compound, space group, system, method, remark, total magnetic moment per atom [μB/atom], measured
Sc6IrCo5, Cmmm, "+4.5% uniaxial strain along [001], other dimensions held", DFT-r2SCAN, -, 0.12, -
TaFeCo4, F-43m, on the lattice of HfFeCo4, DFT-r2SCAN, -, 1.48, -
VSnS₃Se, Ima2, "+2% biaxial strain in the (001) plane, other dimensions held", DFT-PBEsol, -, 0.14, -
Li₂EuGeS₄, I4̄2m, -0.75% biaxial strain in the (100) plane, DFT-HSE06, -, 0.88, -
RbCoF3, P4/mmm, -, DFT-r2SCAN, -, 0.00, -
ScNbMn₂, P4/mmm, -, MGGAC, -, 0.42, -
Fe₆Co₂MnNi, I4mm, I4mm order with 71% unlike pairs, DFT-PBEsol, -, 1.98, -
FePdF₆, R3̄, -, SCAN, -, 0.75, -
Na₂TlFeO₄, P2/m, -, CAM-B3LYP, -, 0.00, -
Rb₃FeO₄, I4/mmm, on the lattice of K3FeO4, DFT (LDA), -, 0.56, -
VSnO4, I41md, spins parallel, DFT-HSE06, -, 0.17, -
Mn₅RuFe₄, P4/mmm, -, DFT-r2SCAN, doubtful, 2.45, -
PuSe₂, P4/nmm, +1% biaxial strain in the (001) plane, DFT-PBEsol, -, 1.64, -
FeIr6Cu, P4/mmm, -1.2% uniaxial strain along [110], DFT-HSE06, -, 0.75, -
PbOsF₆, R3̄, -, DFT-r2SCAN, -, 0.25, -
Ta₂Mn₃Ge, R3̄m, spins parallel, AM05, -, 0.47, -
SnFe3, Pm-3m, -, WC, -, 1.61, "SnFe3 (P63/mmc): saturation moment per atom 1.7 μB (single crystal, 2 K, SQUID magnetometry)"
Cs4CrGeBr12, R-3m, +1.5% uniaxial strain along [0001], N12, -, 0.12, -
Cr₂TaZrC₄, P2/m, -, vdW-DF2, not the ground state, 0.46, -
V₄Cd₅O₁₂, C2/c, -, DFT (LDA), -, 0.28, -
C₄H₁₂Cl₂CuN₂₀, P4nc, -, rVV10, -, 0.03, -
spinel CdCr₂Se₄, -, -, BLYP, -, 0.86, saturation moment per atom 0.854 μB (spinel)
Ta₂Cr₂AlC₃, P6₃/mmc, +1% biaxial strain in the (0001) plane, DFT-r2SCAN, -, 0.38, -
ScMnGe, Pnma, -, AM05, not the ground state, 0.66, -